First-principles data

PBEsol predicts that In2AlN3 (space group Immm) (on the lattice of Sc2AlN3) has a Voigt–Reuss–Hill shear modulus of 157.1 GPa, a Young's modulus (Voigt–Reuss–Hill average) of 398.7 GPa, a ν$_{VRH}$ of 0.269, a speed of sound (longitudinal, polycrystalline) of 7.878 km s⁻¹ and a shear sound speed (polycrystalline) of 4.430 km s⁻¹.

PBE0@PBE predicts that AlTaO$_4$ (space group C2/m) has a theoretical VBM–CBM gap of 6.72 eV.

HSE06@PBE predicts that ZnPbO2 (space group P4mm) (+1% uniaxial strain along [100]) has a theoretical minimum direct band gap of 3.058 eV.

PBEsol+D3(BJ) gives CsCl-type LaHg a density of states N(E) averaged over approximately E$_F$ ± 0.2 eV of 1.289 states/eV per atom and a mean Fermi speed of 3.861 10⁵ m/s.

PBEsol gives Al$_3$P$_2$As (space group P3m1) (+0.5% uniaxial strain along [0001]) a min. optical phonon freq. at Γ (imag. as negative) of 74.71 cm^-1 and an average ε$_∞$ of 8.717.

rev-vdW-DF2 gives PbGeO2 (space group Cm) a volume per atom of 17.5 Å3/atom.

SCAN predicts that ZrSi3C2Ge2 (space group P3m1) has a density of states N(E) averaged over approximately E$_F$ ± 0.2 eV of 0.268 states/eV per atom.

HSE06 predicts that ordered In$_{0.5}$Ga$_{0.5}$Bi (space group R3m) (on the lattice of InGaSb2) has a theoretical VBM–CBM gap of 0.00 eV.

When Zr5Sn3 (P63/mcm) is measured, the formation enthalpy is -569.6 kJ/mol (direct synthesis calorimetry). BLYP predicts that Zr$_5$Sn$_3$ (space group P6$_3$/mcm) has a formation energy of -0.38 eV atom⁻¹.

rev-vdW-DF2 gives a 2D sheet of BO$_2$N (+1% uniaxial strain in its plane, at right angles to a shortest lattice vector) a theoretical minimum direct band gap of 0.413 eV.

r2SCAN gives ZrCoBi (space group F$\bar{4}$3m) (+1.5% uniaxial strain along [110], other dimensions held) a strain energy of 2.850 meV per atom and a tension-positive uniaxial stress of 3.141 GPa.

SevenNet-0 (machine-learned potential) gives WCrGe$_2$Si$_2$ (space group Amm2) (+2% biaxial strain in the (001) plane) a volume per atom of 14.2 Å3/atom.

PBE+D3(BJ) gives LaTaCl$_8$ (space group P2) a formation energy of -1.78 eV atom⁻¹.

In the lab, MoO3 (orthorhombic alpha, Pnma) shows a highest zone-centre phonon of 996 cm⁻¹ (300 K, micro-Raman). PBE gives cubic MoO$_3$ (remark: without LO-TO splitting) a highest Γ-point phonon frequency of 517 cm^-1.

r2SCAN predicts that NiZn3Ge2O8 (space group Pmc21) has a maximum local spin moment of 1.710 μB.

As measured, unstrained TiCu (P4/mmm) has a volume of 14.08 Å³/atom (diffraction). PET-OMAD-S (machine-learned potential) predicts that TiCu (space group Amm2) (-2% uniaxial strain along [100]) has a volume per atom of 13.8 Å3/atom.